Computed values

Crystal	Space group	Case	Method	Theoretical minimum direct band gap [eV]	measured
Pt3SSe5	-	isolated sheet	HSE06	2.204	-
MgO4Zn3	No. 8	+2% uniaxial deformation along [001]	PBE	1.239	Mg0.25Zn0.75O (alloy, wurtzite, P63mc): band gap = 3.8 eV (film, 300 K, optical absorption)
C3GeSi2	No. 156	-	r²SCAN	3.527	-
WMoTe4	P-6m2	-3% biaxial strain in the (0001) plane	PBE+SOC	0.739	-
S2Se	No. 5	pressurized to 1 GPa	GW (G₀W₀@PBE)	2.104	-
AlAs2Ga3P2	No. 8	+1.5% uniaxial deformation along [001]	PBE+D3(BJ)	1.087	-
cubic perovskite RbZnF3	Pm-3m	-	GW (G₀W₀@PBE)	8.600	-
GeSi2N4	Imma	-	r²SCAN	2.455	-
Cd3S2Se	No. 156	biaxial ε∥ = -1.5%, (0001) plane	r2SCAN+rVV10	0.998	-
BN	No. 187	relaxed from P-6m2	HSE06	5.839	BN (hexagonal (h-BN), P63/mmc): smallest direct gap = 6.45 eV (film, doped, 300 K, photocurrent excitation spectroscopy)
hexagonal Li3Sb	No. 194	-	PBEsol	1.838	Li3Sb (Fm-3m): smallest direct gap = 3.1 eV (film, optical)
BiBr6Cs2Tl	No. 225	biaxial ε∥ = -1.6%, (001) plane	HSE06@PBE	2.021	-
Mg3O4Zn	No. 10	-	HSE06	4.505	-
F2PbS2Zr	No. 99	-	PBEsol	1.836	-
MgO3Ti	No. 160	-	GW (G₀W₀@PBE)	4.325	MgO3Ti (R-3): band gap = 3.7 eV (298 K)
B1 NY	-	biaxial ε∥ = +1.6%, (001) plane	SCAN	1.000	unstrained NY (Fm-3m): smallest direct gap = 1.45 eV (powder, optical absorption edge)